DFT results

A15 Ta3Au (Pm-3n), -1% biaxial strain in the (001) plane; TM; V/N 17.3 Å³ per atom; vs measured: unstrained Ta3Au (Pm-3n): volume = 17.78 Å³/atom (diffraction)
Mn3Ge (Fm-3m, #225); RPA@PBEsol (remark: doubtful: it includes the strain energy of another functional's geometry); ΔHf -0.07 eV atom⁻¹
SrCP2 (R-3m); PBEsol (remark: doubtful); mean high-frequency relative permittivity 8.005; n_avg (long-wavelength limit, mean over directions) 2.829
Ga2InB2P5 (R3m, #160); PET-OMAD-S (machine-learned potential); softest optical mode frequency at q = 0 (negative if unstable) 52.49 1/cm
InCuAg2 (P4/mmm, #123); PET-OMAD-S (machine-learned potential); softest optical mode frequency at q = 0 (negative if unstable) 81.32 1/cm
FeCsF6 (R-3m, #166); B1WC; largest local spin magnetic moment μ_spin 2.523 μB
Ag2Se (Cmcm); evGW0@r2SCAN; theoretical lowest direct band-gap energy E_dir 1.214 eV; vs measured: Ag2Se (P212121): band gap = 0.07 eV (approximate)
ordered CaTiSn0.5Si0.5O5 (C2, #5), +1.5% biaxial strain in the (010) plane; PET-OMAD-S (machine-learned potential) (remark: without LO-TO splitting); maximum zone-center phonon frequency (no LO-TO splitting) 893 1/cm
Rb2ThSnS4 (P2/m); vdW-DF-cx; theoretical electronic band gap 1.49 eV
PdV2SrS8 (P-3, #147); PET-MAD-S 1.6 (machine-learned potential); elastic stiffness constant C44 17.99 GPa; VRH Poisson's ratio 0.359; isotropic aggregate VP 4.099 km/s; speed of sound (shear waves, polycrystal) 1.924 km/s; θD from elastic constants 231.3 K
CdBeO2 (I-42d, #122), at 1.5 GPa; SOGGA; V/N 10.2 Å³ per atom
MgO (Fm-3m); rigid-ion Morse (force field); V/N 9.5 Å³ per atom; vs measured: volume = 9.35 Å³/atom (300 K, diffraction)
Ca6SSe5 (C2/m, #12); r2SCAN; volumetric mass density 3.605 g cm⁻³; average nearest-neighbor distance ⟨dNN⟩ 2.919 Å; lattice parameter a 7.222 Å; b 12.51 Å; c 7.220 Å; cell angle beta (conventional cell) 109.5 deg
AlB2P2Sb (P3m1, #156); HSEsol; theoretical lowest direct band-gap energy E_dir 1.322 eV
ZrY2N3 (I4/mmm, #139); PBEsol; ΔHf -1.92 eV atom⁻¹
RbScTe2 (P63/mmc), on the lattice of RbYTe2; DD-PBE0; theoretical electronic band gap 1.88 eV